With HSE06+D3(BJ), we obtain for Al2S4Zn in R-3m a lowest optical phonon at the zone centre (negative if imaginary) of 58.14 cm⁻¹. With DFT (LDA), we obtain for Al3BN4 in P-43m (under biaxial strain of -0.5% in the (110) plane) a mean electronic relative permittivity of 4.782 and a long-wavelength refractive index (mean over directions) of 2.187. With hybrid DFT (HSE06), we obtain for SrFe2Sb2 in P-3m1 (remark: doubtful: it relaxed to a cell whose proportions differ from the given one's by over 8%) a calculated band gap of 0.00 eV. With DFT (PBEsol), we obtain for rock-salt GaTe in Fm-3m (under uniaxial strain of -3% in the [111] direction, other dimensions fixed) a lowest optical phonon at the zone centre (negative if imaginary) of 98.79 cm⁻¹. With AM05, we obtain for Hf2InZr in P4/mmm a volume of 21.6 Å³/atom. With GAM, we obtain for AlCo2Ti in P4/mmm a lowest optical phonon at the zone centre (negative if imaginary) of 189.5 cm⁻¹. Calculations on Sr3Sn2O7 in Cmmm with AM05 yield an electron effective mass of 0.28 m_e. Calculations on AuCuIn2O4 in P-6m2 (under 4 GPa) with PBEsol+D3(BJ) yield a lowest optical phonon at the zone centre (negative if imaginary) of 19.68 cm⁻¹. Calculations on Cd4HgS4Se in R3m with PET-MAD-S 1.6 (machine-learned potential) yield a bulk modulus of 57 GPa. With vdW-DF2, we obtain for In2N5PSi2Sr2 in P1 (remark: doubtful) a hole mass (harmonic mean over directions) of 1.807 m_e. Calculations on CdIn2PbO6 in R-3 with DFT (PBEsol) yield an elastic constant C44 of 37.47 GPa, a Poisson's ratio (Hill average) of 0.321, a longitudinal speed of sound in a polycrystal of 4.888 km/s, a transverse speed of sound in a polycrystal of 2.512 km/s and an elastic Debye temperature of 345.4 K. With SCAN, we obtain for AcBr2I in Cmcm (+2% uniaxial strain along [010]) a calculated smallest direct gap of 3.413 eV. With SevenNet-0 (machine-learned potential), we obtain for ordered In0.2Ga0.4Al0.4As in I-4m2 (under uniaxial strain of +3% in the [110] direction, other dimensions fixed) a lowest optical phonon at the zone centre (negative if imaginary) of 49.87 cm⁻¹. Calculations on MgIrZn in I4mm with DFT (PBEsol) yield a density of states within about 0.2 eV of the Fermi level of 0.255 states/eV per atom, a mean Fermi velocity of 7.521 10⁵ m/s, a shear modulus (Hill average) of 64.42 GPa, a Young's modulus (Hill average) of 163.3 GPa, an elastic constant C11 of 186.8 GPa and an elastic constant C12 of 113.9 GPa. Calculations on beta-cristobalite O2Si in I-42d (uniaxially strained by +1% along [100]) with DFT (PBEsol) (remark: without LO-TO splitting) yield a highest zone-center phonon of 1116 cm-1. Experimentally, unstrained O2Si (rutile (stishovite), P42/mnm) has a highest zone-centre phonon of 967 cm⁻¹ (Raman scattering). With PBEsol+U+SOC, we obtain for H6RhY in R-3m a hole mass (harmonic mean over directions) of 0.221 m_e. With BLYP, we obtain for NiSnO2 in P63/mmc (remark: not the ground state) a density of states within about 0.2 eV of the Fermi level of 0.622 states/eV per atom, a spin polarisation near the Fermi level of 71.10 % and a largest spin moment on one atom of 1.197 μB. Calculations on AsC2SbTa4 in P-6m2 with WC yield a density of states within about 0.2 eV of the Fermi level of 0.403 states/eV per atom. Calculations on MgO2V in C2/m with MGGAC yield a magnetic moment of 0.00 μB/atom. With DFT (PBEsol), we obtain for Ga2Os in I4/mmm (remark: without LO-TO splitting) a highest zone-center phonon of 269 cm-1. With DFT (r2SCAN), we obtain for ordered Mo0.75W0.25O3 in Cm a formation energy of -2.12 eV/atom. With MACE-MPA-0 (machine-learned potential), we obtain for Hf2ZnN in P63/mmc a volume of 15.6 Å³/atom. With hybrid DFT (HSE06), we obtain for Ag2Cl6PbSr in R-3 (under 3 GPa) a calculated smallest direct gap of 4.771 eV. Calculations on ordered Mg0.5Zn0.5Se in R-3m (under biaxial strain of -2.4% in the (10-10) plane) with DFT (PBEsol) yield a calculated band gap of 0.23 eV. Calculations on BiSeBr in P21/m with PET-MAD-S 1.6+D3(BJ) (machine-learned potential) yield a formation energy of -0.73 eV/atom. With DFT (PBEsol), we obtain for Cs2MgS4Si in I-42m a formation energy of -1.17 eV/atom. Calculations on HfO2 in Pmn2_1 with DFT (PBEsol) yield a formation energy of -3.65 eV/atom. In the lab, HfO2 (phase not stated) shows a formation enthalpy of -1146 kJ/mol. Calculations on K2Mg2S4Sr in C2/m with MACE-MPA-0 (machine-learned potential) yield a bulk modulus of 22 GPa. Calculations on Cu2Mg3Rh in P4/mmm with hybrid DFT (HSE06) yield a density of states within about 0.2 eV of the Fermi level of 0.271 states/eV per atom. With hybrid DFT (HSE06), we obtain for ordered In0.5Ga1.5PBi in Amm2 a bulk modulus of 56 GPa. With WC, we obtain for BaSrLa2Au8 in Immm a density of states within about 0.4 eV of the Fermi level of 0.559 states/eV per atom. With rigid-ion Morse (force field), we obtain for O8TiZn6 in Fm-3m (remark: without LO-TO splitting) a highest zone-center phonon of 808 cm-1.